Simulation summary

Task: estimate the HSEsol result for a (010) slab of beta-UCdO4 (10.6 Å thick).
Answer: calculated smallest direct gap 3.797 eV

Q: What does r²SCAN give for the neutral point defect V_I (next to 3 Ge) in a sheet of SrGe2I6 (27-atom simulation cell)?
A: The ionization potential is 4.7 eV.

Task: estimate the PBEsol result for the point defect Cd_Ga (site 2 of 4) in In4Ga4N7As in Pm (12.5% Cd doping).
Answer: density of states within about 0.4 eV of the Fermi level 0.045 states/eV per atom

Q: What does PBEsol+DMFT give for Y substituting for La in LaMnNP in P4/nmm (1 in 8)?
A: The largest lasting moment of a d shell in the paramagnet is 1.168 μB and the largest instantaneous moment of a d shell is 2.165 μB.

Q: What does PBEsol give for Mg2GaAlIn2O8 in Cm?
A: The formation energy is -2.3 eV/atom.

Q: What does PET-OMAD-S (machine-learned potential) give for InB2P2As in P3m1?
A: The bulk modulus is 99 GPa.

Task: estimate the r²SCAN result for the neutral point defect Mo_Te (next to 1 Mo and 2 W) in a sheet of W2MoS4Te2 (27-atom simulation cell).
Answer: net spin moment of the cell 2 μB and largest spin moment on one atom 1.834 μB

Q: What does HSE06 give for the (11-20) surface of CaAl2Si2-type BaMg2As2 in P-3m1 (8.9 Å film)?
A: The calculated smallest direct gap is 1.902 eV.

Q: What does LDA give for the point defect Re_Zn in LiNbO3-type ZnSnO3 in R3c (1 out of 8)?
A: The calculated widest gap near the Fermi level is 0.933 eV and the calculated gap between filled and empty levels is 0.264 eV.
In the lab, undoped ZnSnO3 (R3c) shows a band gap of 3.4 eV.

Task: estimate the HISS result for Hf4Zr4C4N in C2/m.
Answer: volume 15 Å³/atom

Q: What does AM05 give for a (11-20) slab of Sc2AuGa3 in P3m1 (10.8 Å thick) (remark: doubtful: it includes the strain energy of another functional's geometry)?
A: The surface energy is 1.5 J/m2.

Q: What does PBEsol+DMFT give for Hf5ZrVSb2 in Amm2?
A: The largest lasting moment of a d shell in the paramagnet is 0.246 μB, the largest instantaneous moment of a d shell is 1.884 μB and the mass enhancement of the quasiparticles is 1.063.

Task: estimate the PBEsol result for the neutral point defect Zn_Cr in ZnB2CrO6 in R-3 (40-atom simulation cell).
Answer: density of states within about 0.4 eV of the Fermi level 0.274 states/eV per atom, spin polarisation near the Fermi level 91.83 %, net spin moment of the cell 4 μB and largest spin moment on one atom 1.426 μB

Q: What does HSEsol give for a (010) slab of Li2ZrO3 in Cmmm (9.5 Å thick)?
A: The calculated smallest direct gap is 5.739 eV.
When bulk Li2ZrO3 (C2/c) is measured, the smallest direct gap is 5.5 eV (powder, UV-vis diffuse reflectance).

Task: estimate the WC result for a (110) slab of V2RhPt3 in Pmm2 (6.6 Å thick).
Answer: density of states within about 0.2 eV of the Fermi level 1.065 states/eV per atom

Q: What does LDA give for Ti6MoWSi8 in Cmmm?
A: The calculated band gap is 0.0 eV.

Task: estimate the PBEsol result for the neutral point defect Ir_Mg in MgIrZn in C2/m (36-atom simulation cell).
Answer: density of states within about 0.4 eV of the Fermi level 0.582 states/eV per atom

Q: What does r²SCAN give for the neutral point defect V_Ru (4-fold site) in Lu4Ru7Ge6 in Im-3m (34 atoms per supercell, pure elements as reference)?
A: The formation energy is 1.5 eV.

Task: estimate the r2SCAN+D3(BJ)+SOC result for an ultrathin sheet of MoSSe in R3m (2L).
Answer: hole mass (harmonic mean over directions) 0.835 m_e

Q: What does PBEsol give for Ti2Fe in I4/mmm?
A: The elastic Debye temperature is 468.7 K.

Task: estimate the HISS result for the neutral point defect V_Te (next to 2 Nb and 3 Te) in a sheet of NbGeTe4 (36-atom simulation cell) (remark: doubtful: the cells may differ in a second way, such as a distortion that only some of them made, so their differences needn't come from the stated change).
Answer: work function 4.2 eV

Task: estimate the SOGGA result for La3CoGa3Ge2 in P-62m.
Answer: magnetic moment 0.0 μB/atom

Task: estimate the r²SCAN result for the neutral point defect V_Zn (site 2 of 2) in MnNiZn6 in P4/mmm (32-atom simulation cell).
Answer: density of states within about 0.4 eV of the Fermi level 0.361 states/eV per atom, spin polarisation near the Fermi level -14.30 %, net spin moment of the cell 13.76 μB and largest spin moment on one atom 3.692 μB

Q: What does PBEsol give for a (010) slab of Pd2Au3Sn2 in C2/m (5.2 Å thick)?
A: The surface energy is 1.1 J/m2.

Q: What does PET-OMat-S (machine-learned potential) give for the neutral point defect Ru_Ti (8-fold site) in Ti3TaRu2 in P4/mmm (24 atoms per supercell, pure elements as reference)?
A: The formation energy is 2.6 eV.

Task: estimate the HSE06 result for Ga substituting for Sn in RbSn2Cl5 in I4/mcm (25% Ga) (remark: doubtful).
Answer: calculated widest gap near the Fermi level 1.803 eV

Task: estimate the PBEsol result for ScRuPb2O6 in P21/c (remark: not the ground state).
Answer: density of states within about 0.4 eV of the Fermi level 0.345 states/eV per atom, spin polarisation near the Fermi level 8.71 % and largest spin moment on one atom 1.248 μB

Task: estimate the LDA result for LaIr4Ge6 in I-42m.
Answer: density of states within about 0.4 eV of the Fermi level 0.344 states/eV per atom

Q: What does HSE06 give for a (10-10) slab of FrMnBr3 in P63/mmc (19.8 Å thick) (remark: not the ground state)?
A: The mean distance to the nearest neighbour is 2.926 Å, the distance between the film's outermost nuclei is 17.88 Å and the shortest distance between two atoms is 2.668 Å.

Q: What does PBEsol give for a neutral Pt vacancy (site 2 of 3) in Pt5Cu3 in R-3m (32-atom cell, Cu-rich)?
A: The formation energy is 1.4 eV.

Task: estimate the SevenNet-l3i5 (machine-learned potential) result for a (100) slab of UCuSb2 in P4/nmm (4.3 Å thick).
Answer: surface energy 0.8 J/m2

Task: estimate the PBEsol result for K2TlInAu4I8 in P222.
Answer: formation energy -0.6 eV/atom